Computed values

orthorhombic CdNaP [Pnma]
functional: HSE06+D3
ΔH_f: -0.4 eV/atom

InNb2C MAX phase
functional: DFT-r2SCAN
ΔH_f: -0.5 eV/atom

rhombohedral KSbP2O8 [R-3]
functional: r2SCAN+rVV10
ΔH_f: -2.2 eV/atom

monoclinic ordered Ba0.5Sr0.5TiO3 [Cm]
functional: DFT-HSE06
ΔH_f: -3.2 eV/atom

PON [P1]
functional: DFT-r2SCAN
ΔH_f: -1.3 eV/atom
experimental value: PON (alloy, I-42d): formation enthalpy = -371.7 kJ/mol (298 K, high-temperature solution calorimetry in sodium molybdate melt)

B1 LiCl
functional: DFT-HSE06
ΔH_f: -1.9 eV/atom
experimental value: formation enthalpy = -408.6 kJ/mol (298 K)

cubic Tc2MoSi [Fm-3m]
functional: DFT-PBE
ΔH_f: -0.3 eV/atom

ZnCl2 [Pna21]
functional: rev-vdW-DF2
ΔH_f: -1.3 eV/atom
experimental value: formation enthalpy = -415.1 kJ/mol (at 298 K)

cubic InCdMgLi [F-43m]
functional: DFT-r2SCAN
ΔH_f: -0.2 eV/atom

rhombohedral Na2O2 [R-3]
functional: r2SCAN+rVV10
ΔH_f: -1.1 eV/atom
experimental value: Na2O2 (P-62m): formation enthalpy = -510.9 kJ/mol, or -1.324 eV/atom (298 K)

alpha-LiFeO2-type InLiO2
functional: DFT-r2SCAN
ΔH_f: -1.9 eV/atom

monoclinic KN3 [C2/m]
functional: DFT-r2SCAN
ΔH_f: -0.2 eV/atom
experimental value: KN3 (I4/mcm): formation enthalpy = -0.33 kcal/mol

LaPdSb2 [P4/nmm]
functional: DFT-PBEsol
ΔH_f: -0.9 eV/atom

rhombohedral K2TiO6H6 [R-3]
functional: DFT-r2SCAN
ΔH_f: -1.7 eV/atom

Sr3Sn3Bi [Cmcm]
functional: r2SCAN+rVV10
ΔH_f: -0.7 eV/atom

orthorhombic HgCuRa2 [Amm2]
functional: DFT-r2SCAN
ΔH_f: -0.2 eV/atom